1. omeiite (OsAs2): GGA-PBEsol computed lowest direct band-gap energy E_dir 0.913 eV
2. Ga4P3As [Cm], -3% uniaxial strain along [010]: HSE06@PBE computed lowest direct band-gap energy E_dir 1.887 eV
3. InGa2AlO6 [No. 146], -2.25% uniaxial strain along [1-100], other dimensions held: HSE06@PBE computed lowest direct band-gap energy E_dir 5.001 eV
4. tin dioxide (SnO2) [No. 152]: GGA-PBE computed lowest direct band-gap energy E_dir 1.839 eV [lab value: SnO2 (P42/mnm): band gap = 3.6 eV (n-type)]
5. yttrium orthoaluminate (YAlO3) [No. 167], started as R-3c: HSE03 computed lowest direct band-gap energy E_dir 6.621 eV
6. HfZrO4 [Pc]: PBE0@PBE computed lowest direct band-gap energy E_dir 6.915 eV
7. Pb2TiSnO6 [No. 25]: GGA-PBEsol computed lowest direct band-gap energy E_dir 2.316 eV
8. ordered In0.5Ga0.5Se, isolated sheet: DFT-LDA computed lowest direct band-gap energy E_dir 1.833 eV
9. monoclinic zirconium molybdate [No. 15]: PBE+U computed lowest direct band-gap energy E_dir 3.224 eV
10. tin carbide (SnC) [No. 186]: GGA-PBEsol computed lowest direct band-gap energy E_dir 0.820 eV
11. lanthanum oxyfluoride (LaOF) [No. 166], on the lattice of GdOF: GGA-PBEsol computed lowest direct band-gap energy E_dir 4.322 eV
12. SrPbF4 [No. 129]: AM05 computed lowest direct band-gap energy E_dir 4.186 eV
13. Cd3Sn3SSe5 [No. 156]: LAK computed lowest direct band-gap energy E_dir 1.153 eV
14. MgZn2O3 [No. 156], +3% biaxial strain in the (0001) plane: HSE06@PBE computed lowest direct band-gap energy E_dir 2.933 eV [lab value: MgZn2O3 (alloy, P63mc): band gap = 3.99 eV (film, optical transmission)]
15. gold(I) sulfide (Au2S) [No. 224], at 1.5 GPa: HSE06 hybrid DFT computed lowest direct band-gap energy E_dir 2.841 eV
16. Hf2GeSiO8 [I-4], +2% biaxial strain in the (100) plane: GGA-PBEsol computed lowest direct band-gap energy E_dir 4.293 eV
17. lithium hexafluorozirconate (Li2ZrF6) [No. 162]: PBE0@PBE computed lowest direct band-gap energy E_dir 10.44 eV
18. WMoO6 [Cmm2], +3% uniaxial strain along [001], other dimensions held: GGA-PBEsol computed lowest direct band-gap energy E_dir 0.817 eV
19. HfSSe [No. 160], +2% uniaxial strain along [1-100], other dimensions held: GGA-PBE computed lowest direct band-gap energy E_dir 0.358 eV
20. cubic lanthanum aluminate [No. 221], +3% uniaxial strain along [110]: r²SCAN+D4 computed lowest direct band-gap energy E_dir 3.797 eV [lab value: unstrained LaAlO3 (R-3c): band gap = 5.6 eV (single crystal, optical measurement)]
21. zinc-blende AlAs [F-43m]: GGA-PBE computed lowest direct band-gap energy E_dir 1.988 eV [lab value: smallest direct gap = 3.0 eV (approximate)]
22. BaPbZr2O6 [No. 107], +1% uniaxial strain along [100]: AM05 computed lowest direct band-gap energy E_dir 3.200 eV
23. lead(II) oxide (PbO) [No. 129]: r2SCAN meta-GGA computed lowest direct band-gap energy E_dir 2.415 eV [lab value: smallest direct gap = 2.84 eV (300 K, optical absorption)]
24. Sc3InB2N6 [No. 5]: HSE06 hybrid DFT computed lowest direct band-gap energy E_dir 1.936 eV
25. Y2TaNbO8 [No. 5], -3% uniaxial strain along [010]: HSE06@PBE computed lowest direct band-gap energy E_dir 5.874 eV
26. CaPbS2 [No. 123], on the lattice of CaPbSe2: HSE06@PBE computed lowest direct band-gap energy E_dir 1.539 eV
27. WMoS2Se2 [P-6m2]: r2SCAN meta-GGA computed lowest direct band-gap energy E_dir 1.268 eV [lab value: WMoS2Se2 (alloy, P63/mmc): optical gap = 1.74 eV (nanostructure, UV-Vis absorbance)]
28. ordered GeS0.5Te0.5 [No. 8], -3% biaxial strain in the (100) plane, other dimensions held: HSE06@PBE (remark: doubtful: the step to a band edge, which was taken from another method's bands, may not hold here) computed lowest direct band-gap energy E_dir 0.507 eV
29. MgZn3Cd2O6 [No. 8]: PW91 computed lowest direct band-gap energy E_dir 0.683 eV
30. Pb2LaNbO6 [No. 25]: r2SCAN meta-GGA computed lowest direct band-gap energy E_dir 2.321 eV
31. PbWO5 [Pc]: HSE06@PBE computed lowest direct band-gap energy E_dir 2.052 eV
32. ordered Sn0.125Si0.875 [No. 215]: PBEsol0 computed lowest direct band-gap energy E_dir 1.317 eV